crystal  space group  case  functional  remark  net spin moment [μB/atom]  measured
Cr2Se2Te2Ti  Cm, monoclinic  -  SOGGA11  -  0.91  -
Pu2O2Se  P-3m1  -  PBEsol+U+SOC  -  1.86  -
C8Si6TaV  Pm, monoclinic  +1.5% strain applied along the [100] axis  PBEsol  -  0.04  -
chromium ditelluride  C2/m, monoclinic  parallel magnetic moments  mBEEF  -  0.86  CrTe2 (P-3m1): saturation moment per atom = 0.7 μB (magnetisation)
molybdenum iron gallium carbide (MoFeGaC)  P-3m1, trigonal  -  PBEsol  -  0.29  -
Sb4MnSe8  R-3m  -  PBEsol  -  0.29  -
Mo3Se6TaTe2  P3m1, trigonal  -  LAK  -  0.07  -
RbCrVCl6  P-31c  +0.5% biaxial strain in the (0001) plane  r²SCANh  -  0.67  -
sodium lithium iron hydride (Na2LiFeH6)  P-3m1, trigonal  parallel magnetic moments  LDA (VWN)  -  0.10  -
calcium manganese niobium oxide (CaMn2NbO6)  P1, triclinic  -  PBEsol  -  0.10  -
Ti-Au-Ag compound TiAuAg  I4mm, tetragonal  -  HSE06  -  0.27  -
Mn-Fe-Co-Pt compound MnFe3Co3Pt  Pmm2, orthorhombic  (010) biaxial strain, ε = +2.4%  BEEF-vdW  -  2.11  -
Ca2MnO6Sb  C2/m, monoclinic  under +2.4% shear between [001] and [010]  LDA  not the ground state  0.40  -
B20 CrGe  P213  +0.75% uniaxial strain along [111]  r²SCAN  -  0.98  -
Ti-Cr compound Ti3Cr5  Im-3m, cubic  -  MN15-L  doubtful  0.69  -
ruthenium tin silicide (Ru5Sn2Si)  I4/mmm, tetragonal  -  PBEsol  doubtful  0.15  -
PuIn2  Cmmm  +2.25% biaxial strain in the (100) plane, other dimensions held  HSEsol  not the ground state  0.00  -
Nd-Cu-Ga compound NdCuGa3  I4mm, tetragonal  -  HSE12  -  0.62  -
Fe2La2O3S2  I4/mmm, tetragonal  FM state  AM05  -  0.78  -
MnAl  P4/mmm  +3% uniaxial strain along [110]  PBEsol  -  1.12  -
uranium silver antimonide (UAgSb2)  P4/nmm, tetragonal  -  PBEsol  -  0.62  -
Ta-Co-Ir compound Ta2Co3Ir  R-3m, rhombohedral  -  MS-B86bl  -  0.55  -
Ni-Pt-Ag compound NiPt4Ag3  P3m1, trigonal  -  PBEsol  doubtful  0.17  -
CaMnPH  P63mc  -  PBEsol+SOC  not the ground state  0.90  -